{"compound": "cubic perovskite TlMnCl3", "space_group": "Pm-3m", "method": "r²SCAN+U fit to orders", "spin-wave bandwidth (total-energy mapping method) [meV]": 16, "Curie–Weiss temperature Θ_CW from exchange parameters fitted to magnetic orderings [K]": -188, "magnon speed from a fit to the energies of magnetic configurations [km s⁻¹]": 6.9, "T_N^MF (total-energy mapping) [K]": 152, "lab value": "Curie-Weiss temperature = -231 K (powder, fit above 160 K)"}
{"compound": "PbCo2(PO4)2(OH)2", "space_group": "C2/m", "method": "r²SCAN+U", "magnetic moment [μB/atom]": 0.0}
{"compound": "Ni4BeBH2", "space_group": "I422", "method": "r2SCAN", "volume per atom [Å³/atom]": 7}
{"compound": "RbMn4As3", "space_group": "P4/mmm", "method": "PBE", "density [g cm⁻³]": 5.09, "energy relative to the most stable decomposition products [meV per atom]": 54, "cohesive energy (E_coh) [eV atom⁻¹]": 3.39, "density of states at the Fermi level [per eV per atom]": 0.25}
{"compound": "MnInSn", "space_group": "P4/nmm", "method": "PBE", "formation enthalpy [eV atom⁻¹]": 0.1}
{"compound": "TaOs2B6", "space_group": "Cmcm", "system": "no spin", "method": "r2SCAN", "volume per atom [Å³/atom]": 9}
{"compound": "Na2MgSi", "space_group": "P63/mmc", "method": "PBE", "volume per atom [Å³/atom]": 24}
{"compound": "RhTeI", "space_group": "C2/m", "method": "r²SCAN+D4", "calculated bandgap energy [eV]": 0.7}
{"compound": "Cs5GdS4", "space_group": "I-4", "method": "PBE", "formation enthalpy [eV atom⁻¹]": -1.3}
{"compound": "thiogallate-type Hg2SnSe4", "method": "PBE", "volume per atom [Å³/atom]": 30, "lab value": "volume = 27.55 Å³/atom (diffraction)"}
{"compound": "La2Ni3As4", "space_group": "C222", "method": "r2SCAN", "magnetic moment [μB/atom]": 0.0}
{"compound": "KNiTe", "space_group": "P4/nmm", "method": "r²SCAN+rVV10", "remark": "the magnetic order is undecided", "maximum on-site magnetic moment [Bohr magnetons]": 0.90, "magnetization [T]": 0.15, "energy of the lowest non-ferromagnetic order relative to the ferromagnetic state [meV per magnetic atom]": 2}
{"compound": "Gd2FeAl3", "space_group": "R-3m", "method": "r2SCAN", "density [g cm⁻³]": 6.32, "energy relative to the most stable decomposition products [meV per atom]": 35, "cohesive energy (E_coh) [eV atom⁻¹]": 4.32, "density of states at the Fermi level [per eV per atom]": 0.75}
{"compound": "KLaMg4P4", "space_group": "P2/c", "method": "r2SCAN", "magnetic moment [μB/atom]": 0.0}
{"compound": "Be2Al2Se5", "space_group": "C2", "method": "r²SCAN+rVV10", "density [g cm⁻³]": 4.10, "energy relative to the most stable decomposition products [meV per atom]": 13, "cohesive energy (E_coh) [eV atom⁻¹]": 4.16}
{"compound": "GeVF6", "space_group": "R-3", "method": "r²SCAN+U", "density [g cm⁻³]": 4.03, "energy relative to the most stable decomposition products [meV per atom]": -8}
{"compound": "Cs2SrCaBr6", "space_group": "C2/m", "method": "r²SCAN+rVV10", "magnetic moment [μB/atom]": 0.0}
{"compound": "CaPt8Be4", "space_group": "I4/mmm", "method": "PBE", "volume per atom [Å³/atom]": 14}
{"compound": "MnVF4", "space_group": "P2", "method": "r²SCAN+U", "calculated direct gap E_g^dir [eV]": 2.28}
{"compound": "CrSeCl", "space_group": "P-3m1", "method": "r²SCAN+rVV10", "volume per atom [Å³/atom]": 21}
{"compound": "KCu2F5", "space_group": "I4/mmm", "method": "r2SCAN", "magnetic moment [μB/atom]": 0.0}
{"compound": "TlAl2PS6", "space_group": "I422", "method": "r2SCAN", "volume per atom [Å³/atom]": 27}
{"compound": "Ba3Lu2O5Cl2", "space_group": "I4/mmm", "method": "PBE", "calculated bandgap energy [eV]": 3.6}
{"compound": "Ca2Zr3O8", "space_group": "Pm", "system": "compare: mixture", "method": "BEEF-vdW", "energy of formation ΔE_f at the BEEF-vdW level [eV atom⁻¹]": -3.335, "BEEF-vdW ensemble standard deviation of the formation energy [eV atom⁻¹]": 0.315, "spread of ΔE = E − E(competing-phase mixture) [meV per atom]": 6, "ensemble probability of stability against decomposition into its competing phases [%]": 0.0}
{"compound": "C3H4O2Se", "space_group": "P-1", "method": "r²SCAN+rVV10", "calculated direct gap E_g^dir [eV]": 3.18}
{"compound": "TlCu4Br5", "space_group": "P3m1", "method": "r²SCAN+rVV10", "formation enthalpy [eV atom⁻¹]": -0.4}
{"compound": "Rb2CeCl6", "space_group": "P-3m1", "method": "r²SCAN+rVV10", "magnetic moment [μB/atom]": 0.0}
{"compound": "GdNiC2", "space_group": "Amm2", "method": "r2SCAN", "shear modulus G [GPa]": 100, "modulus of elasticity [GPa]": 249}
{"compound": "LiBeBO3", "space_group": "P6_3/m", "method": "HSE06", "calculated direct gap E_g^dir [eV]": 7.12}
{"compound": "Sn5N2Se10", "space_group": "I-4", "method": "r2SCAN", "density [g cm⁻³]": 3.38, "energy relative to the most stable decomposition products [meV per atom]": 57, "cohesive energy (E_coh) [eV atom⁻¹]": 3.33}
{"compound": "Li3WO3F3", "space_group": "P2_1/m", "method": "r²SCAN+rVV10", "formation enthalpy [eV atom⁻¹]": -2.8}
{"compound": "chalcopyrite lithium indium diselenide", "method": "HSE06", "calculated direct gap E_g^dir [eV]": 2.57, "lab value": "LiInSe2 (Pna21): band gap = 2.86 eV"}